W6B4C in Pbam; r2SCAN meta-GGA; density of states at the Fermi energy including spin-orbit interaction: 0.28 per eV per atom; atomization energy per atom with SOC: 7.31 eV/atom
AgCdTeBr in R3m; r2SCAN+rVV10; formation energy from the elements: -0.44 eV/atom
Ca3MgIn in Cmcm; r2SCAN meta-GGA; single-crystal elastic constant C44: 30.2 GPa; single-crystal elastic constant C55: 12.8 GPa; single-crystal elastic constant C66: 29.5 GPa
KTiI3 in P1; r2SCAN+U+rVV10; Ti spin moment magnitude (with SOC): 1.68 Bohr magnetons; net μ_spin (SOC): 0.67 μB per formula unit
calcium nickel silicide CaNi6Si4 in P-6m2; r2SCAN meta-GGA; interband part of Im ε(ω) at a photon energy of 3 eV: 9.9; interband part of Im ε(ω) at a photon energy of 5 eV: 8.3
intermetallic Y3AgAl8 in R3m; r2SCAN meta-GGA; L*: 83; CIE a*: -1; color parameter b*: 3; CIELAB chroma C*: 3
lithium calcium germanate (Li2CaGeO4) in I-42m; r2SCAN + SOC; valence-band spin-splitting energy: 0.00 meV; magnitude of the conduction-band spin splitting: 0.00 meV
Na2MgCo3O8 in C2/m; r2SCAN+U; m_e* along a: 1.1 m_0; electron effective mass along [010]: 1.1 m_0; effective electron mass along c*: 2.9 m_0
LiGe3P3 in Pmc21; r2SCAN meta-GGA; m_e* along c: 0.31 m_0; m_e* along a: 0.38 m_0; electron effective mass along [010]: 0.41 m_0
C7H7NO2 in P21; r2SCAN+rVV10; energy separation ΔE to the next valence band: 0.01 eV
magnesium manganese scandium sulfide MgMnScS4 in C2/c; r2SCAN meta-GGA; m_e*: 0.83 m_0
aluminum bromide (AlBr3) in C2/m; r2SCAN+rVV10; calculated lowest direct bandgap: 4.25 eV
intermetallic Ni2PdBi4 in C2/m; r2SCAN meta-GGA; Ni 3d electron count per atom (filled states): 8.9; centroid of the occupied Ni 3d PDOS (E_F = 0): -1.83 eV; Pd 4d electron count per atom (filled states): 9.3; centroid of the occupied Pd 4d PDOS (E_F = 0): -3.29 eV; Bi 6s electron count per atom (filled states): 1.8; centroid of the occupied Bi 6s PDOS (E_F = 0): -11.05 eV
FeOCl-type titanium nitride bromide; HSE06 hybrid DFT; calculated lowest direct bandgap: 1.60 eV; calculated band gap including spin-orbit coupling: 1.60 eV
rubidium magnesium vanadium bromide Rb2MgVBr6 in R-3m; r2SCAN+U+rVV10; electric field gradient V_zz at V: -0.028 ×10²¹ V/m²; asymmetry parameter of the electric field gradient at V: 0.09; V NQCC (absolute value): 0.036 MHz; V NQR frequency ν_NQR (highest line): 0.008 MHz
Y3Co2B2N3 in I4/mmm; r2SCAN meta-GGA; real part of the relative permittivity at 633 nm: 6.0; imaginary part of the dielectric function at 633 nm: 9.8
intermetallic La2MgNi3Sn4 in P-4m2; r2SCAN meta-GGA; Sn 5s electron count per atom (filled states): 1.4; centroid of the occupied Sn 5s PDOS (E_F = 0): -7.64 eV; Sn 5p electron count per atom (filled states): 3.0; centroid of the occupied Sn 5p PDOS (E_F = 0): -2.67 eV
calcium copper gallium germanide Ca3CuGa3Ge2 in P-62m; r2SCAN meta-GGA; atomic volume: 20.1 Å³/atom
intermetallic RhZn3Ga in P213; r2SCAN meta-GGA; unscreened Drude plasma frequency ħω_p: 4.18 eV; lowest bulk plasmon energy: 15.24 eV; solar absorptance at zero transmittance: 41 %; visible light transmittance of a 10 nm film: 19 %; absorptive part ε_2 of the interband dielectric function averaged from 800 to 2500 nm: 32
intermetallic CaPd8Cu4 in I4/mmm; r2SCAN meta-GGA; mean atoms-in-molecules (AIM) basin volume for Ca: 12.8 Å³; mean atoms-in-molecules (AIM) basin volume for Pd: 16.9 Å³; mean atoms-in-molecules (AIM) basin volume for Cu: 11.6 Å³
cesium lithium titanium oxide Cs2Li2TiO4 in P-1; r2SCAN meta-GGA; average net Bader charge per Cs atom: 0.82 e; average net Bader charge per Li atom: 0.89 e; average net Bader charge per Ti atom: 2.15 e; average net Bader charge per O atom: -1.39 e
intermetallic Zr6MnIn2 in P-62m; r2SCAN meta-GGA (remark: metallic, and in good metals electrons carry most of the heat); ratio of bulk modulus to shear modulus: 2.09; P-wave velocity V_P: 4.57 km s⁻¹; sound velocity v_T (shear mode): 2.47 km s⁻¹; mean sound speed: 2.75 km s⁻¹; T_Debye: 292 K; κ_ph,min: 0.67 W/m·K
intermetallic Lu3Cu3Ga8 in Immm; r2SCAN meta-GGA; absorptive part ε_2 of the interband dielectric function averaged from 800 to 2500 nm: 41
titanium diselenide (TiSe2) in P63/mmc; HSE06 hybrid DFT; calculated band gap: 0.00 eV; vs experimental value: TiSe2 (P-3m1): band gap 0.07 eV